DFT results

Q: What does GFN1-xTB (tight binding) give for indium nitride (remark: without LO-TO splitting)?
A: The highest zone-center phonon frequency is 432 cm-1.
When InN (F-43m) is measured, the highest zone-centre phonon is 457 cm⁻¹ (film, Raman scattering).

Q: What does r2SCANh give for titanium orthosilicate (P2, no. 3) ((001) plane strained biaxially by +2.4%)?
A: The theoretical smallest direct gap is 5.038 eV.

Task: estimate the PET-MAD-S 1.6 (machine-learned potential) result for Pt₄Bi₇Sb (R3, no. 146).
Answer: elastic constant C44 37.29 GPa

Q: What does SevenNet-0 (machine-learned potential) give for wurtzite AlN (P63mc) (+1% biaxial strain in the (0001) plane)?
A: The volume is 10.8 Å³/atom.
Experimentally, unstrained AlN (P63mc) has a volume of 10.43 Å³/atom (diffraction).

Q: What does PET-OMat-S (machine-learned potential) give for rock-salt LiBr (Fm-3m) (+3.6% shear strain between [001] and [110])?
A: The lowest optical phonon at the zone centre (negative if imaginary) is 138.6 cm⁻¹.

Task: estimate the PET-MAD-S 1.6 (machine-learned potential) result for SnSiC₂ (P3m1, no. 156).
Answer: lowest optical phonon at the zone centre (negative if imaginary) 180.8 cm⁻¹

Task: estimate the GW (G0W0 from PBEsol) result for rock salt lead selenide (uniaxial strain ∥ [110]: +2%).
Answer: theoretical band gap 0.57 eV
Experimentally, unstrained PbSe (NaCl type, Fm-3m) has a band gap of 0.26 eV (at L).

Q: What does r2SCAN meta-GGA give for PZT 50/50 (Pmm2, no. 25)?
A: The volume is 13.8 Å³/atom.

Q: What does PET-MAD-S 1.6 (machine-learned potential) give for Tl3ClBr2 (P-6m2) (+1.2% biaxial strain in the (0001) plane)?
A: The volume is 36.4 Å³/atom.

Q: What does HSE06@PBE give for an ultrathin sheet of BiSbSe₃?
A: The theoretical band gap is 1.11 eV.

Q: What does MACE-MPA-0 (machine-learned potential) give for ZrNiSi2 (Pmn21) (-1.6% biaxial strain in the (001) plane)?
A: The energy relative to the unstrained cell is 6.099 meV/atom and the mean in-plane stress, positive in tension is -4.333 GPa.

Q: What does DFT-LDA give for GeTi₃O₈ (P312, no. 149) (uniaxial strain ∥ [0001]: -4.5%)?
A: The mean electron effective mass is 1.50 m_e.

Task: estimate the DFT (PBEsol) result for a sheet of WMoSe4 (+1.6% uniaxial strain along a shortest lattice vector) (remark: without LO-TO splitting).
Answer: highest zone-center phonon frequency 341 cm-1

Task: estimate the r2SCAN meta-GGA result for Au4SbAs (P4mm).
Answer: density of states within about 0.2 eV of the Fermi level 0.412 states/eV per atom

Task: estimate the GFN1-xTB (tight binding) result for Zr₄SSe₆Te (P3m1, no. 156) ((0001) plane strained biaxially by -0.5%) (remark: doubtful: it relaxed to a cell whose proportions differ from the given one's by over 8%).
Answer: volume 24.2 Å³/atom

Q: What does PW91 give for magnesium tin nitride (P3m1, no. 156)?
A: The formation energy is -0.38 eV/atom.

Task: estimate the DFT (PBEsol) result for HgZnSSe (P3m1, no. 156) ((112̄0) plane strained biaxially by +1%).
Answer: energy relative to the unstrained cell 1.292 meV/atom and mean in-plane stress, positive in tension 0.942 GPa

Q: What does DFT (PBE) give for NbPBr (P6̄m2, no. 187) ((0001) plane strained biaxially by -1.5%)?
A: The density of states within about 0.4 eV of the Fermi level is 0.642 states/eV per atom.

Q: What does WC give for Cr₅NiTe₆ (P3̄m1, no. 164)?
A: The density of states within about 0.4 eV of the Fermi level is 0.608 states/eV per atom, the spin polarisation near the Fermi level is 45.36 % and the largest spin moment on one atom is 3.622 μB.

Task: estimate the DFT (PBEsol) result for CSi3 (Cm).
Answer: density 3.050 g/cm³, mean distance to the nearest neighbour 1.981 Å, lattice constant a 20.09 Å, lattice constant b 2.755 Å, lattice constant c 5.812 Å and β of the conventional cell 102.1 °

Q: What does DFT (PBE) give for ferroelectric lithium niobate (R3c, no. 161)?
A: The static dielectric constant is 36.8.
As measured, it has a static permittivity of 28 (single crystal, 298 K, component along modulating field).

Task: estimate the HSE06 hybrid DFT result for Al2NP (P3m1) (+2.4% biaxial strain in the (0001) plane).
Answer: theoretical smallest direct gap 0.395 eV

Q: What does DFT (PBEsol) give for InGa₂N₃ (Cm, no. 8) ((001) plane strained biaxially by +1.5%)?
A: The volume is 12.9 Å³/atom.

Q: What does DFT (PBE) give for MgCd3O4 (P3m1) (-0.5% uniaxial strain along [0001])?
A: The uniaxial stress, positive in tension is -0.399 GPa.